Computed values

MgHgTe2 (P-4m2)
functional: DFT (r2SCAN)
volume: 34.6 Å^3/atom

HfSeH2 (R3m)
functional: vdW-DF3-opt1
volume: 11.8 Å^3/atom

Zn3TeN4 (I-42m)
functional: HISS
volume: 12.3 Å^3/atom

Hg2At3Br (Cm)
functional: PET-MAD-S 1.6+D3(BJ) (machine-learned potential)
volume: 40.1 Å^3/atom

Na2Be2PAs (P-6m2)
functional: PET-OMat-S (machine-learned potential)
volume: 18.2 Å^3/atom

BaTaBiO6 (P312)
functional: PET-MAD-S 1.6+D3(BJ) (machine-learned potential)
volume: 16.4 Å^3/atom

Nb5Ta2 (R-3m)
functional: DFT-PBEsol
volume: 17.6 Å^3/atom

Hf3S3Se2Te (P3m1)
functional: rVV10
volume: 25.1 Å^3/atom

Ca4SbTe2Cl (I4/mmm)
functional: DFT (LDA)
volume: 28.6 Å^3/atom

BSe (Fmm2)
functional: PET-MAD-S 1.6+D3(BJ) (machine-learned potential)
volume: 16.0 Å^3/atom

NaRbK2OI2 (I4mm)
functional: DFT-PBEsol
volume: 33.4 Å^3/atom

Ti2NiB2 (P4/mbm)
functional: optB86b-vdW
volume: 10.3 Å^3/atom

Na3In3SeS5 (P31m)
functional: DFT-PBEsol
volume: 21.4 Å^3/atom

BaAlSiF (P4/nmm)
functional: PET-MAD-S 1.6 (machine-learned potential)
volume: 21.8 Å^3/atom

PtPdAgAl (P4mm)
functional: DFT-PBEsol
volume: 14.8 Å^3/atom

RbNa2OCl (P4/mbm)
functional: MACE-MPA-0+D3(BJ) (machine-learned potential)
remark: doubtful
volume: 23.1 Å^3/atom

Ti2WNi (Fm-3m), uniaxial strain ε = +1.5% along [001]
functional: TM
volume: 14.5 Å^3/atom

Ca2In2O5 (I-42m)
functional: MACE-MPA-0 (machine-learned potential)
volume: 15.3 Å^3/atom

Si (Ia-3), +1% biaxial strain in the (111) plane
functional: DFT (r2SCAN)
volume: 18.6 Å^3/atom
measured: unstrained Si (Ia-3): volume = 18.26 Å³/atom (diffraction)

Mg2Zn3Se3TeS (Cm)
functional: DFT-PBEsol
volume: 24.2 Å^3/atom

SrCa2Se3 (P-3m1)
functional: DFT (LDA)
volume: 25.8 Å^3/atom

TaW2MoAs4 (Amm2)
functional: HSE12s
volume: 16.1 Å^3/atom

BaSr3Ni4Si4 (I4mm)
functional: HSEsol
volume: 23.7 Å^3/atom

VTiSi (P4/nmm)
functional: DFT (r2SCAN)
volume: 14.3 Å^3/atom

Sr2Cr3As2O2 (I-4m2)
functional: mBEEF
volume: 17.2 Å^3/atom

WPd2 (Immm), +3% isotropic strain within the (001) plane
functional: r2SCAN-L
volume: 15.7 Å^3/atom

CoNi2CuAl4 (Pmmm)
functional: vdW-DF-C09
volume: 12.1 Å^3/atom

Na2CdGeSe3S (Cm)
functional: DFT-PBEsol
volume: 22.9 Å^3/atom

Be2CdZn2Te5 (R3m)
functional: r2SCAN+SOC
volume: 27.4 Å^3/atom

W2Al2S5O3 (Imm2)
functional: vdW-DF3-opt2
volume: 15.2 Å^3/atom

Sc3Ni2Zn (P4/mmm)
functional: hybrid DFT (HSE06)
volume: 16.7 Å^3/atom

RbCl2F (P4/mmm), +0.5% uniaxial strain along [100]
functional: DFT (LDA)
volume: 24.4 Å^3/atom